Calculated properties

With r2SCAN+U, we obtain for Co3TeO6 (R3) a volume of 10.8 Å³/atom. As measured, Co3TeO6 (C2/c) has a volume of 11.28 Å³/atom (292 K, diffraction).

Calculations on Co4GdP4 (P4/mmm) with DFT-r2SCAN yield a density of 6.46 g/cm³, an energy above competing phases of 103 meV/atom, a cohesive energy of 4.73 eV/atom and a states at Fermi level of 0.46 per eV per atom.

With DFT-PBE, we obtain for TiMo2 (I4/mmm) a net moment of 0.00 μB/atom.

With DFT-HSE06, we obtain for Ti2CaO4Cl2 (I4/mmm) a computed band gap of 2.88 eV.

Calculations on Pt6Rh9Ti3H2 (C2) with DFT-r2SCAN yield an energy above competing phases of 25 meV/atom and a states at Fermi level of 0.73 per eV per atom.

Calculations on PbPdLu (100) (F-43m) with r2SCAN+rVV10 yield a surface energy of 1.32 J/m2.

Calculations on Si: the Si(001) surface with 4 O added, structure c4e40f with our DFT code (PBEsol) yield an energy from the start of -1.84 eV.

With DFT-r2SCAN, we obtain for AlHO (I4/mmm) a computed band gap of 5.18 eV.

With DFT-PBE, we obtain for BaAuGe (P63/mmc) a density of 7.83 g/cm³, an energy above competing phases of -5 meV/atom, a cohesive energy of 3.55 eV/atom and a states at Fermi level of 0.97 per eV per atom.

Calculations on strontium tetraborate (111) (Pmn21) with DFT-r2SCAN yield a surface energy of 1.18 J/m2.

Calculations on Ga24In12N36:Ba (6 nm thick) with VASP (PBE+U) yield a level above the valence edge of 0.9872 eV, a barrier to electron capture of 0.228 eV, a log10 of the SRH lifetime of -7.19 s and an internal quantum efficiency at 1000 A/cm² of 45.0 %.

Calculations on RuRa2H6 (0001) (P-3m1) with r2SCAN+rVV10 yield a surface energy of 0.28 J/m2.

With the study of adsorption in BEEF-vdW (on RPBE's structures), we obtain for the (111) surface of NdNiC2 (Amm2) a spread of the adsorption energy of C over BEEF-vdW's ensemble of 0.12 eV.

Calculations on TiPt2MgO4 (10-1) (C2/m) with DFT-r2SCAN yield a work function of 4.71 eV.

With r2SCAN+rVV10, we obtain for ordered Ga0.5Al0.5As0.5P0.5 (P3m1) an energy of formation of -0.54 eV/atom.

With DFT-r2SCAN, we obtain for V2HfScSi2 (P4mm) a volume of 16.1 Å³/atom.

With r2SCAN+rVV10, we obtain for ordered Hg0.4Cd0.6Cl2 (R-3m) a volume of 25.0 Å³/atom.

With DFT-PBEsol, we obtain for Ga2Ti4C3 (R-3m) a net moment of 0.00 μB/atom.

Calculations on TiN/HfO2 (1.2 nm)/SiO2 (0.5 nm) gate stack with 3 C in the oxygen plane, 4 Ta in the contact plane and 2 C in the second plane with our DFT code (LDA) yield a threshold voltage of 0.199 V, a channel charge of 10.7 10¹²/cm², an effective work function of 4.39 eV and a work of separation of 8.37 J/m².

Calculations on Pt2CuZn (P4/mmm) with DFT-r2SCAN yield a density of 15.61 g/cm³, an energy above competing phases of 2 meV/atom, a cohesive energy of 4.60 eV/atom and a states at Fermi level of 0.35 per eV per atom.

With DFT-r2SCAN, we obtain for ZnAg2Br4 (I-4) a computed band gap of 2.44 eV.

With DFT-r2SCAN, we obtain for Ni2NdSr (R3m) an energy of formation of -0.17 eV/atom.

With DFT-PBE, we obtain for Ga4YBa (10-12) (P6/mmm) a surface energy of 0.71 J/m2.

With DFT-PBEsol, we obtain for a layer of wurtzite-phase Al3GaN4 9 micrometres thick containing 2 × 10¹⁵ dopants per cubic centimetre an energy above the binaries of 4.5 meV per atom.